First-principles data

Calculations on a freestanding sheet of TaS2 (strained +2.4% along both in-plane axes) with PET-OMAD-S (machine-learned potential) (remark: without LO-TO splitting) yield a highest Γ-point phonon frequency of 374 cm^-1.
Calculations on PdNi3GeSi3 (space group Pm) (ε_[010] = +1%, uniaxial) with GGA-PBE yield a N(E) within ~0.2 eV of EF of 0.332 states/eV per atom, an E_strain of 0.154 meV atom⁻¹ and a uniaxial stress (+ tensile, − compressive) of 0.386 GPa.
Measurements on unstrained BN (F-43m) find a volume of 5.91 Å³/atom (diffraction). With GFN1-xTB (tight binding), we obtain for BN (space group Fmm2) (+2.4% biaxial strain in the (010) plane) a V/N of 10 A^3/atom.
Calculations on a freestanding sheet of HfSnSSe3 (lattice fixed to that of HfTiSSe3) with r²SCAN (remark: doubtful) yield a vacuum work function of 5.7 eV.
Calculations on MgAg2Cd (space group Fm-3m) with GGA-PBE yield a N(E) within ~0.2 eV of EF of 0.273 states/eV per atom and a ⟨vF⟩ of 13.58 10⁵ m/s.
With r²SCAN, we obtain for Sc2InAlO6 (space group P-6m2) a mass per unit volume of 4.628 g/cm³, a mean nearest-neighbor separation of 2.001 Å, a lattice parameter a of 3.393 Å, a lattice constant c of 11.80 Å and a ⟨d⟩ from the In site to its 3 NNs of 1.959 Å.
Calculations on KLiO2 (space group P63/mmc) with GGA-PBEsol (remark: doubtful) yield an orientationally averaged effective hole mass (harmonic average) of 2.286 m_0.
Measurements on Cd2As3I (C2/c) find a volume of 26.35 Å³/atom (diffraction). With GGA-PBE, we obtain for Cd2As3I (space group C2/c) a V/N of 28 A^3/atom.
In experiments on MoS2 (R3m), the volume is 17.61 Å³/atom (diffraction). With vdW-DF-C09, we obtain for 3R-MoS2 (space group R3m) a V/N of 17 A^3/atom.
Calculations on Ga2AlB2N5 (space group Imm2) (biaxial ε∥ = -2.4%, (001) plane) with rVV10 yield a V/N of 9 A^3/atom.
With rev-vdW-DF2, we obtain for InAl (space group Cmmm) a N(E) within ~0.2 eV of EF of 0.459 states/eV per atom and a ⟨vF⟩ of 14.55 10⁵ m/s.
With BLYP, we obtain for GeAl2SnO6 (space group R3) (remark: doubtful: it includes the strain energy of another functional's geometry) a ΔHf of -2.1 eV atom⁻¹.
Calculations on Mg2Cd3Hg3O8 (space group Pm) with GGA-PBEsol yield a ΔHf of -1.1 eV atom⁻¹.
With MACE-MPA-0 (machine-learned potential), we obtain for TaNb2MoCo8 (space group R3m) (biaxial ε∥ = +1%, (0001) plane) an E_strain of 2.657 meV atom⁻¹ and a mean in-plane stress σ∥ (positive = tensile) of 3.351 GPa.
Measurements on CsTe2O6 (R-3m) find a band gap of 1.36 eV (powder, diffuse reflectance). Calculations on CsTe2O6 (space group R-3m) with r2SCAN+D4 yield a calculated direct gap Eg,dir of 1.005 eV.
With PBE0@PBE, we obtain for Ge5SiN8 (space group I-4) (biaxial ε∥ = -2.4%, (001) plane) a calculated band gap Eg of 4.7 eV.
With r²SCAN, we obtain for Y2InGaO6 (space group P-6m2) (ε_[11-20] = -1%, uniaxial) a CBM effective mass of 0.41 m_0.
Calculations on TiSiO4 (space group P2) (+2.4% biaxial strain in the (001) plane) with GGA-PBE yield a longest Ti bond length in the first coordination shell of 1.842 Å and an εzz (z normal to the (001) plane) of -1.843 %.
With GGA-PBE, we obtain for LaScIn6 (space group P4/mmm) (+3.6% biaxial strain in the (001) plane, other dimensions held) a calculated band gap Eg of 0.0 eV.
With GGA-PBEsol, we obtain for ZrTiSi4 (space group Amm2) a V/N of 15 A^3/atom.
With GGA-PBEsol, we obtain for MgCd2ZnO4 (space group Amm2) (biaxial ε∥ = -2.4%, (001) plane) a V/N of 14 A^3/atom.
Calculations on Li3Fe3NbO8 (space group R-3m) (-0.75% uniaxial strain along [0001]) with GGA-PBE yield a lattice parameter a of 6.036 Å, a lattice constant c of 14.80 Å, a mass per unit volume of 4.367 g/cm³, a mean nearest-neighbor separation of 2.054 Å, a minimum distance from Nb to its nearest neighbors of 1.994 Å and a longest Nb bond length in the first coordination shell of 1.994 Å.
With GFN1-xTB (tight binding), we obtain for InAl3P4 (space group Pm) (1.5 GPa) a V/N of 22 A^3/atom.
In experiments on FeS (P-62c), the ordered moment is 3.21 μB (for Fe). With HSEsol, we obtain for FeS (space group Fm-3m) (remark: not the ground state) a maximum atom-resolved spin moment of 3.626 μB.
Calculations on InNaO (space group P4/mmm) (+2% biaxial strain in the (001) plane, other dimensions held) with rev-vdW-DF2 yield a N(E) within ~0.2 eV of EF of 0.228 states/eV per atom, a ⟨vF⟩ of 5.350 10⁵ m/s, an E_strain of 3.697 meV atom⁻¹ and a mean in-plane stress σ∥ (positive = tensile) of 1.651 GPa.
Measurements on unstrained SiO2 (amorphous, fused quartz) find a static permittivity of 3.9 (at 1 MHz). With GGA-PBEsol, we obtain for orthorhombic tridymite (SiO2) (space group C2221) (-0.75% biaxial strain in the (001) plane) a low-frequency dielectric constant of 4.
With HSE06@PBE, we obtain for RbAlO2 (space group Fd-3m) (biaxial ε∥ = +2.4%, (001) plane) a calculated direct gap Eg,dir of 4.957 eV.
With GGA-PBEsol, we obtain for Ge3Si (space group P-6m2) (ε_[0001] = +1%, uniaxial) a V/N of 22 A^3/atom.
Calculations on Mg2HgS2Se (space group Cm) with r²SCAN yield a V/N of 25 A^3/atom.
With PET-OMat-S (machine-learned potential), we obtain for WRu2 (space group P-3m1) a bulk modulus B of 275 GPa.
With r²SCAN, we obtain for PtPdSi2 (space group Pmc2_1) (ε_[001] = +2%, uniaxial) a N(E) within ~0.2 eV of EF of 0.237 states/eV per atom, an E_strain of 3.932 meV atom⁻¹ and a uniaxial stress (+ tensile, − compressive) of 3.789 GPa.
Calculations on In2TeS (space group R-3m) with GGA-PBE yield a lattice parameter a of 4.237 Å, a lattice constant c of 20.78 Å, a mass per unit volume of 6.003 g/cm³ and a mean nearest-neighbor separation of 2.950 Å.